Calculated properties

ordered Sn0.5Ge0.5Se (R-3m), (0001) in-plane biaxial strain of -1% / PBEsol+SOC / cell volume per atom 23.6 Å³ per atom
K2ZrWO6 (P4/mmm), at 3 GPa / r2SCAN / cell volume per atom 13.1 Å³ per atom
rock-salt InN (Fm-3m) / PET-OMAD-S (machine-learned potential) / cell volume per atom 12.6 Å³ per atom; vs observed: InN (P63mc): volume = 15.39 Å³/atom (diffraction)
WTi3Si4 (Pmm2) / PET-MAD-S 1.6 (machine-learned potential) / cell volume per atom 14.6 Å³ per atom
ordered Cd0.5Hg0.5Te (P-6m2), under 2 GPa / PBE / cell volume per atom 33.5 Å³ per atom
AlB3N3As (P3m1), under 2 GPa / GFN1-xTB (tight binding) / cell volume per atom 10.6 Å³ per atom
NbTa (Cmmm) / PBEsol / cell volume per atom 17.6 Å³ per atom
La2NiAlO6 (P4/mmm) / PBE / cell volume per atom 11.2 Å³ per atom
TiSn2S3Se3 (P3m1), (0001) in-plane biaxial strain of -0.75% / PET-OMat-S+D3(BJ) (machine-learned potential) / cell volume per atom 22.6 Å³ per atom
rock-salt YP / PBE / cell volume per atom 22.8 Å³ per atom; vs observed: volume = 22.57 Å³/atom (diffraction)
wurtzite AlSb / PET-MAD-S 1.6 (machine-learned potential) / cell volume per atom 29.5 Å³ per atom; vs observed: AlSb (F-43m): volume = 28.86 Å³/atom (diffraction)
Zr3Ta3Sb4 (Amm2) / PBE / cell volume per atom 21.3 Å³ per atom